Simulation summary

PBE gives intermetallic Al2Cu (space group #164) a unit-cell edge length a of 2.859 angstrom and a lattice parameter c of 6.256 angstrom.

MACE-MPA-0 (machine-learned potential) predicts that the tantalum tungsten oxide Ta3WO8 (space group #12) (remark: doubtful: it relaxed to a cell whose proportions differ from the given one's by over 8%) has a θD from the mean sound velocity of 331.7 K.

PBE predicts that MnSO4 (space group Cmcm) has a largest local spin magnetic moment μ_spin of 4.544 Bohr magnetons. When it is measured, the ordered moment is 4.8 μB (for Mn, 4.2 K, neutron powder diffraction).

vdW-DF2 predicts that intermetallic TiCoNi2Al2 (11-20) (space group #156) (thickness t = 6.2 Å) (remark: doubtful: it includes the strain energy of another functional's geometry) has a surface energy of 1.5 J/m².

PBE gives ordered In0.5Ga0.5P0.5As0.5 (11-20) (space group #156) (thickness t = 6.1 Å) a calculated electronic band gap of 1.0 eV.

PBEsol gives Ba6SiGeO10 (space group I-42m) a CBM effective mass of 0.47 mₑ.

PBE+D3(BJ) gives TaMo3S6Te2 (space group #187) a unit-cell edge length a of 3.262 angstrom and a lattice parameter c of 24.93 angstrom.

PBEsol predicts that vanadium incorporated on the W sublattice (site 1 of 2) in molybdenum tungsten nitride MoW2N3 (space group #159) (site fraction 1/12) has an average DOS within approximately ±0.4 eV of the Fermi level of 0.522 states/eV per atom.

r2SCAN gives intermetallic AuLiGa (1 1 0) (space group #216) (thickness t = 14.9 Å) a surface energy of 0.7 J/m².

HSEsol predicts that ordered Ga0.2Al0.8Sb (space group #160) has a calculated largest gap near EF of 1.316 eV and a calculated ε(lowest unoccupied) − ε(highest occupied) of 1.316 eV. Experiment gives Ga0.2Al0.8Sb (alloy, F-43m) a band gap of 1.49 eV (300 K, cast ingot, p-type 8.6e17 to 2.8e18 cm-3, optical).

PBEsol gives the (11-20) surface of LaCu2 (space group P6/mmm) (10.7 Å film) an average DOS within approximately ±0.2 eV of the Fermi level of 0.803 states/eV per atom.

PBE+rVV10L predicts that cubic palladium diselenide (0 0 1) (thickness t = 12.5 Å) has an average DOS within approximately ±0.2 eV of the Fermi level of 0.455 states/eV per atom.

PBEsol predicts that ordered Cd0.5Hg0.5S0.5Te0.5 (11-20) (space group #160) (thickness t = 6.6 Å) has a surface energy of 0.2 J/m².

PET-OMat-S (machine-learned potential) gives intermetallic Nb2WCo9 (space group #160) a formation energy from the elements of -0.1 eV atom⁻¹.

LDA (VWN) predicts that ordered Hf0.5Zr0.5SeTe (space group #10) has an average DOS within approximately ±0.2 eV of the Fermi level of 0.228 states/eV per atom.

r2SCAN predicts that a H(i)^{0} center in copper (space group #225) (27-atom supercell) has an average DOS within approximately ±0.4 eV of the Fermi level of 0.275 states/eV per atom.

LDA gives calcium cyanamide (11-20) (space group #166) (thickness t = 5.6 Å) (remark: doubtful: it includes the strain energy of another functional's geometry) a surface energy of 0.9 J/m².

PBE+D3 predicts that a two-dimensional (2D) nanosheet of BiSbSeTe2 (space group #160) (2 ML) (remark: doubtful) has an electron affinity (EA) of 4.6 eV.

HSE06 predicts that a two-dimensional (2D) nanosheet of SbTaS4 has an ionization potential of 5.6 eV.

r²SCAN+D3(BJ) gives a sheet of Sn4TeS3Se4 (space group P3m1) (1 layer) an ionization potential of 6.2 eV.

r2SCAN gives B2 YCu an average DOS within approximately ±0.4 eV of the Fermi level of 0.622 states/eV per atom.

PBE gives a P(As)^{0} center (site 2 of 2) in Ga3P2As (space group #8) (36-atom supercell, elemental reference states) a formation energy of -0.2 eV.

PBE predicts that ordered Hf0.5Zr0.5N (1 1 0) (space group #123) (thickness t = 6.9 Å) has an average DOS within approximately ±0.2 eV of the Fermi level of 0.378 states/eV per atom.

PBEsol gives the (1 1 0) face of hafnium titanium nitride HfTi2N3 (space group #139) (thickness t = 4.3 Å) a surface energy of 1.6 J/m².

HSEsol predicts that a two-dimensional (2D) nanosheet of CNH6F (space group #160) (3 ML) has a calculated direct gap Eg,dir of 2.590 eV.

r2SCAN predicts that intermetallic NbSn2 (0 1 0) (space group #70) (thickness t = 9.8 Å) (remark: doubtful: it includes the strain energy of another functional's geometry) has a surface energy of 1.2 J/m².

HSE06@PBE predicts that SnSi2Ge3 (0 1 0) (space group #44) (H-passivated thin film, t = 12.1 Å) has a calculated direct gap Eg,dir of 1.166 eV.

revTPSS predicts that a V(N)^{0} center (next to 3 In and 3 Sc) in scandium indium gallium nitride ScInGaN3 (space group #156) (24-atom supercell, elemental reference states) (remark: doubtful: it includes the strain energy of another functional's geometry) has a formation energy of 2.7 eV.

PBE gives the platinum nickel silicide PtNiSi2 (space group #26) an atomic volume of 14 Å³/atom.

r2SCAN gives intermetallic RhCo (0 1 0) (space group #38) (thickness t = 5.5 Å) (remark: doubtful: it includes the strain energy of another functional's geometry) a surface energy of 2.4 J/m².

PBE+D3(BJ) gives a two-dimensional (2D) nanosheet of gallium(II) sulfide (space group #166) (4 ML) an ionization potential of 5.7 eV. Measurements on GaS (P63/mmc) find an ionisation energy of 6.5 eV.

PBEsol gives an As(P) center in hexagonal lithium phosphide (space group #194) (biaxial ε∥ = +2% on (0001), doping level 1/18) a unit-cell edge length a of 4.314 angstrom, a lattice parameter c of 7.509 angstrom, a mean dopant–neighbour distance over the 11 closest atoms of 2.686 angstrom and a change in average atomic volume of 0.172 %.